First-principles data

With MS0, we obtain for TiRuGa [No. 189] an average volume per atom of 14.5 A^3/atom.

Calculations on ordered In0.25Al0.75P0.75Sb0.25 [No. 25] ((001) biaxial strain, ε = +3%) with r2SCAN-L yield an average volume per atom of 24.3 A^3/atom.

With EAM (force field), we obtain for PtAu4 [No. 87] ((100) biaxial strain, ε = -0.75%) an average volume per atom of 17.3 A^3/atom.

Calculations on ordered Sc3Al0.5Ga0.5N [No. 225] with GGA-PBEsol yield an average volume per atom of 16.5 A^3/atom.

When Zr2Co (I4/mcm) is measured, the volume is 18.62 Å³/atom (diffraction). Calculations on Zr2Co [No. 140] with HSE yield an average volume per atom of 18.3 A^3/atom.

As measured, unstrained Ta3Au (Pm-3n) has a volume of 17.78 Å³/atom (diffraction). Calculations on A15 Ta3Au [Pm-3n] (+1% uniaxial strain along [001]) with MACE-MPA-0 (machine-learned potential) yield an average volume per atom of 17.4 A^3/atom.

With r2SCAN+SOC, we obtain for ordered Hf0.5Zr1.5Pd [No. 99] an average volume per atom of 19.8 A^3/atom.

Calculations on ScNbSn [No. 129] with rev-vdW-DF2 yield an average volume per atom of 21.7 A^3/atom.

Calculations on Y2IrNi3 [No. 166] with HSE yield an average volume per atom of 15.8 A^3/atom.

Calculations on wurtzite BeS [P63mc] (-1.5% biaxial strain in the (11-20) plane) with GGA-PBEsol yield an average volume per atom of 13.9 A^3/atom.

With vdW-DF-cx, we obtain for CaZnW2O8 [I-4] an average volume per atom of 11.8 A^3/atom.

Calculations on Hf2Ru [No. 123] with HISS yield an average volume per atom of 18.7 A^3/atom.